First-principles data

| crystal | symmetry | system | functional | remark | result | expt. |
|---|---|---|---|---|---|---|
| rubidium bromide | Pm3̄m, #221 | (110) face, 16.8-Å-thick slab | RPBE | doubtful: it includes the strain energy of another functional's geometry | specific surface energy 0.02 J m⁻² | - |
| InAlMgS₄ | Imma, #74 | - | PBE | - | direction-averaged hole mass mh (harmonic mean) 0.846 m0; arithmetic mean of the Voigt and Reuss shear moduli 29.45 GPa; Young's modulus (Voigt–Reuss–Hill average) 77.57 GPa; Γ-point frequency of the computational cell's topmost phonon branch 362.2 cm^-1; mixing energy relative to MgIn₂S₄ and MgAl₂S₄ in the Fd3̄m structure 18.21 meV/atom | - |
| PtAs2 | P-3m1 | - | PBE | - | ΔHf -0.20 eV atom⁻¹ | PtAs2 (Pa-3): formation enthalpy = -175.7 kJ/mol, or -0.6071 eV/atom (powder, 298 K, torsion effusion decomposition pressures) |
| zinc-blende boron nitride | - | (110) face, 3.8-Å-thick slab | LDA | - | specific surface energy 3.73 J m⁻² | - |
| Mo₃WSe₂Te₆ | Pm, #6 | atomically thin sheet, 2-layer-thick film | PBEsol | doubtful | workfunction 4.83 eV | - |
| MgO | Fm-3m | (001) surface, 10.5 Å film | PW91 | - | specific surface energy 0.89 J m⁻² | surface energy = 1.2 J/m² ((001) face, extrapolated to 0 K, cleavage or contact angle) |
| corundum-type dirhodium trioxide | - | (0001) face, 9.3-Å-thick slab | r2SCAN+D3(BJ) | - | specific surface energy 1.86 J m⁻² | - |
| Bi₂AsSb₃Se₄Te₅ | - | atomically thin sheet | MACE-MPA-0 (machine-learned potential) | - | enthalpy of mixing from the two-dimensional end members Bi₃Sb₃Se₄Te₅ and As₃Sb₃Se₄Te₅ of the same structure type 9.888 meV/atom | - |
| graphite (C) | P63/mmc | neutral O interstitial, 48-atom cell, from the pure elements | TPSS | doubtful: it includes the strain energy of another functional's geometry | defect formation energy 1.76 eV | - |
| WNbS₂Se₂ | P6̄m2, #187 | - | LDA | - | N(E) within ~0.4 eV of EF 0.401 states/eV per atom | - |
| hafnium(IV) silicate | Cmmm, #65 | - | PBEsol | - | cell volume per atom 10.1 Å^3/atom | HfSiO4 (I41/amd): volume = 10.73 Å³/atom (diffraction) |
| ordered W₀.₅Mo₀.₅ | Cmmm, #65 | - | PET-OMat-S (machine-learned potential) | - | ΔHf 0.00 eV atom⁻¹ | - |
| hexagonal close-packed metallic rhodium | - | (0001) face, 13.2-Å-thick slab | PBEsol | - | N(E) within ~0.2 eV of EF 1.792 states/eV per atom | - |
| SnHf₃Si₂Ge₂O₁₆ | Pmm2, #25 | - | MACE-MPA-0 (machine-learned potential) | - | isotropic aggregate VS 3.947 km/s; Debye temperature from elastic constants 594.4 K | - |
| ordered Hf₀.₅Ti₀.₅N | P4/mmm, #123 | H at the N position (next to 4 Hf and 2 Ti), +2% biaxial strain in the (001) plane, 1/16 doping | PBEsol | - | substitutional energy 3.12 eV | - |
| NbZrB₄ | Immm, #71 | - | rev-vdW-DF2 | doubtful: it includes the strain energy of another functional's geometry | ΔHf -0.90 eV atom⁻¹ | - |
| Zn₃GaAl₂In₃O₁₂ | Cm, #8 | - | PBEsol | doubtful | direction-averaged hole mass mh (harmonic mean) 1.512 m0 | - |
| tungsten mononitride | P6₃/mmc, #194 | - | PBEsol | - | N(E) within ~0.4 eV of EF 0.331 states/eV per atom | - |
| SnGe3 | Pmn21 | As substituting for Sn (site 1 of 2), 1 in 8 | r2SCAN | - | substitutional energy 0.28 eV | - |
| BST 50/50 | I4mm, #107 | - | PW91 | - | calculated widest band gap in the vicinity of the Fermi level 1.918 eV; calculated ε(lowest unoccupied) − ε(highest occupied) 1.918 eV | BaSrTi2O6 (alloy, Pm-3m): band gap = 3.46 eV (film, optical absorption edge) |
| Al₂ScYN₄ | R3̄m, #166 | (112̄0) face, 7.8-Å-thick slab | PBE | doubtful: it includes the strain energy of another functional's geometry | specific surface energy 2.14 J m⁻² | - |
| InAlPSb | Pmm2 | neutral In-on-Sb antisite, 32-atom cell, from the pure elements | r2SCAN | - | defect formation energy 1.62 eV | - |
| rock-salt titanium(III) nitride | - | (001) face, 8.5-Å-thick slab | AM05 | doubtful: it includes the strain energy of another functional's geometry | specific surface energy 1.59 J m⁻² | - |
| Ti₂ZnMgO₆ | R3, #146 | - | LDA | - | calculated band gap 3.19 eV | - |
| Ge₃SnSi₂N₈ | Pm, #6 | - | PET-MAD-S 1.6 (machine-learned potential) | - | bulk modulus B 168 GPa | - |
| Cd2ZnS3 | Cmc21 | neutral Cd vacancy (site 2 of 2), 24-atom cell, from the pure elements | PET-OMat-S (machine-learned potential) | - | defect formation energy 3.90 eV | - |
| 1T-hafnium(IV) sulfide | - | atomically thin sheet, 4-layer-thick film | PBE+D3(BJ) | - | calculated minimum direct band gap 1.865 eV | - |
| VSc₄Zr₂Te₂ | Amm2, #38 | - | PET-MAD-S 1.6 (machine-learned potential) | - | ΔHf -0.62 eV atom⁻¹ | - |
| A-type lanthanum(III) oxide | - | (0001) face, 6.2-Å-thick slab | PBE+D3(BJ) | - | VBM depth below vacuum 5.59 eV | - |
| Al₃Li₅Ca₄ | P2/m, #10 | - | LDA | doubtful: it includes the strain energy of another functional's geometry | ΔHf -0.16 eV atom⁻¹ | - |
| IrLaSi₃ | I4mm, #107 | As at the Si position (5-fold site), substituted fraction x = 1/15 | rSCAN | doubtful: it includes the strain energy of another functional's geometry | substitutional energy -0.16 eV | - |
| HfWO5 | Pmc21 | - | PBE | - | calculated band gap 0.83 eV | - |